Calculated properties

PBEsol+D3(BJ) predicts that B1 LiF (under biaxial strain of -0.5% in the (111) plane) has an average electron effective mass of 0.89 m_e.
DFT-PBEsol gives Na2ClF (P4/mmm) a ρ_calc of 2.323 g/cm³, a ⟨d_NN⟩ of 2.607 Å, a mean interatomic distance between chlorine and its 6 nearest neighbouring atoms of 2.618 Å and a mean interatomic distance between fluorine and its 6 nearest neighbouring atoms of 2.618 Å.
SevenNet-l3i5 (machine-learned potential) gives CuZn2O3 (I4/mmm) an elastic modulus C44 of 69.14 GPa, a Hill-averaged Poisson ratio of 0.370, a longitudinal sound speed in the polycrystalline material of 5.977 km s⁻¹, a polycrystalline transverse sound velocity of 2.717 km s⁻¹ and a Debye temperature derived from elastic moduli of 424.8 K.
DFT-r2SCAN predicts that Rb (Im-3m) has an atomic volume of 94.7 Å^3/atom. In experiments on Rb (Im-3m), the volume is 88.70 Å³/atom (90 K, diffraction).